DFT results

Calculations on orthorhombic NiY4Te [No. 62] with r2SCAN yield a formation energy of -0.64 eV per atom. Calculations on YMn2Al10 [Cmcm] with r2SCAN yield a formation energy of -0.29 eV per atom. Calculations on MgNi3Rh3P4 [P-6m2] with r2SCAN yield an electrons per atom (filled shells, Ni 3d) of 8.9, a band centre from the Fermi level (filled shells, Ni 3d) of -2.52 eV, an electrons per atom (filled shells, Rh 4d) of 8.2, a band centre from the Fermi level (filled shells, Rh 4d) of -3.46 eV, an electrons per atom (filled shells, P 3p) of 3.7 and a band centre from the Fermi level (filled shells, P 3p) of -5.37 eV. Calculations on rhombohedral AuPdMgBa [No. 160] with r2SCAN yield a mean Bader charge (Ba) of 1.26 e, a mean Bader charge (Mg) of 1.46 e, a mean Bader charge (Pd) of -1.32 e and a mean Bader charge (Au) of -1.41 e. Calculations on orthorhombic In3Pd2Ba [No. 63] with r2SCAN (remark: metallic, and in good metals electrons carry most of the heat) yield an electronic thermal conductivity by Wiedemann Franz at 300 K of 17 W/(m K), a bulk over shear modulus of 2.74, a longitudinal sound speed of 3.52 km/s, a transverse sound speed of 1.74 km/s, a mean sound speed of 1.96 km/s, a Debye temperature of 201 K and a minimum lattice thermal conductivity of 0.47 W/(m K). With r2SCAN, we obtain for monoclinic PrSO4Cl [No. 14] an elastic constant (C44) of 30.6 GPa, an elastic constant (C55) of 28.5 GPa, an elastic constant (C66) of 34.1 GPa, an elastic constant (C15) of 5.3 GPa, an elastic constant (C25) of 9.1 GPa and an elastic constant (C35) of 3.7 GPa. With r2SCAN+U+rVV10, we obtain for triclinic NaFe2(SO3)2(OH)·H2O [No. 2] a hole mass (at 4° from [111]) of 10 m_e. Calculations on hexagonal yttrium monotelluride (YTe) [No. 194] with r2SCAN+rVV10 yield a shear modulus of 32.7 GPa, a Young's modulus of 84.6 GPa, a Poisson ratio of 0.30, a density of 6.20 g/cm³, a hydrostatic bulk modulus of 68.5 GPa and a universal anisotropy index of 1.7. Experiment gives YTe (Fm-3m) a bulk modulus of 67 GPa (powder, high-pressure energy-dispersive XRD). Calculations on MoNiIr [P21/m] with r2SCAN yield a mean Bader basin volume (Mo) of 12.7 Å³, a mean Bader basin volume (Ni) of 10.8 Å³ and a mean Bader basin volume (Ir) of 16.6 Å³. With r2SCAN, we obtain for SrCuAl [C2/m] a shear modulus of 22.5 GPa, a Young's modulus of 55.9 GPa, a Poisson ratio of 0.24, a density of 4.05 g/cm³, a hydrostatic bulk modulus of 33.9 GPa and a universal anisotropy index of 2.1. With r2SCAN+U, we obtain for trigonal PuCrPbO6 [No. 163] a magnetisation of 0.36 T. Calculations on orthorhombic RuLa3 [No. 62] with r2SCAN yield a nearest neighbours (La–Ru) of 2.50 Å. Calculations on CsBiZn2Br8 [R-3] with r2SCAN shifted to the HSE06 gap+SOC yield a refractive index at 589 nm (across c) of 2.19 and a refractive index at 589 nm (along c) of 2.21. With r2SCAN, we obtain for monoclinic YKRb2F6 an electrons per atom (filled shells, Rb 4p) of 6.0, a band centre from the valence band top (filled shells, Rb 4p) of -6.74 eV, an electrons per atom (filled shells, K 3p) of 6.0, a band centre from the valence band top (filled shells, K 3p) of -8.92 eV, an electrons per atom (filled shells, Y 4d) of 1.0 and a band centre from the valence band top (filled shells, Y 4d) of -1.13 eV. With r2SCAN+rVV10, we obtain for monoclinic Li2RbIBr2 [No. 11] a field gradient Vzz (Rb) of 1.09 ×10²¹ V/m², a field gradient's asymmetry (Rb) of 0.29, a quadrupole coupling size (Rb) of 3.52 MHz, a highest NQR line (Rb) of 1.79 MHz, a field gradient Vzz (Li) of -0.097 ×10²¹ V/m² and a field gradient's asymmetry (Li) of 0.84. With r2SCAN, we obtain for hexagonal GaNi3Mg2 [No. 194] a mean Bader charge (Mg) of 1.58 e, a mean Bader charge (Ni) of -0.96 e and a mean Bader charge (Ga) of -0.26 e.